First-principles data

LDA predicts that Al1 K1 Se2 (space group #122) has an atomic volume of 26.9 Å³/atom. When unstrained Nb3Ir (Pm-3n) is measured, the volume is 16.92 Å³/atom (diffraction). r2SCAN gives Nb3Ir (space group Pm-3n) (-0.5% biaxial strain in the (001) plane) an atomic volume of 16.9 Å³/atom. r²SCAN+D3(BJ) gives S1 Se3 (space group #1) an atomic volume of 28.4 Å³/atom. PBEsol gives CsRbTe (space group P4/nmm) (+3% biaxial strain in the (001) plane) an atomic volume of 55.2 Å³/atom. HSE06 gives As2 Si2 Ta1 Ti1 (space group #99) an atomic volume of 15.7 Å³/atom. r2SCAN predicts that Al1 Rh1 Ti1 (space group #194) has an atomic volume of 14.6 Å³/atom. r²SCAN+rVV10 predicts that V5Pd (space group Cmmm) (-1.5% uniaxial strain along [001]) has an atomic volume of 13.2 Å³/atom. Experimentally, PdTe2 (P-3m1) has a volume of 23.90 Å³/atom (113 K, diffraction). TM gives merenskyite (palladium ditelluride) an atomic volume of 24.0 Å³/atom.